DFT results

Compound	Symmetry	Case	Functional	Remark	ω_max(Γ) [cm⁻¹]	experiment
tetragonal Nb2RuCu	I4/mmm	-	PBEsol	without LO-TO splitting	253	-
fluorite-type lanthanum dihydride	-	+1% biaxial strain in the (001) plane, other dimensions held	PBE	without LO-TO splitting	916	-
trigonal PtRh	P-3m1	-	PET-MAD-S 1.6 (machine-learned potential)	without LO-TO splitting	230	-
antifluorite Be2B	Fm-3m	-	PET-OMAD-S (machine-learned potential)	without LO-TO splitting	708	-
B1 strontium monosulfide	-	at 2 GPa	PBEsol	without LO-TO splitting	199	SrS (Fm-3m) at ambient pressure: zone-centre TO phonon 185 cm⁻¹
rock-salt lanthanum monosulphide	-	-1.6% biaxial strain in the (001) plane	r2SCAN	without LO-TO splitting	280	-
β-potassium bismuth disulfide	-	-	PBEsol	without LO-TO splitting	251	-
zinc-blende cadmium(II) telluride	F-43m	-1% biaxial strain in the (001) plane	LAK	without LO-TO splitting	133	unstrained CdTe (F-43m): highest zone-centre phonon 141 cm⁻¹ (Raman scattering)
ScAl2N3	I-4m2	-	PET-OMAD-S (machine-learned potential)	without LO-TO splitting	736	-
2H-carborundum	P6_3mc	at 3 GPa	PET-MAD-S 1.6+D3(BJ) (machine-learned potential)	without LO-TO splitting	847	SiC (3-layer polytype, F-43m) at ambient pressure: highest zone-centre phonon 795 cm⁻¹ (Raman)
rhombohedral ordered Cd0.5Mg0.5Se	R3m	-	PET-OMAD-S (machine-learned potential)	without LO-TO splitting	272	-
B2 YAg	-	-	PET-OMAD-S (machine-learned potential)	without LO-TO splitting	126	-
wurtzite aluminum monophosphide	-	-	PBEsol	without LO-TO splitting	433	-
cubic ScNi	Pm-3m	at 12 GPa	PBEsol	without LO-TO splitting	233	-
alpha-titanium	-	-3.6% biaxial strain in the (0001) plane	r2SCAN	without LO-TO splitting	200	-
trigonal TaVC	P3m1	-	PBE	without LO-TO splitting	649	-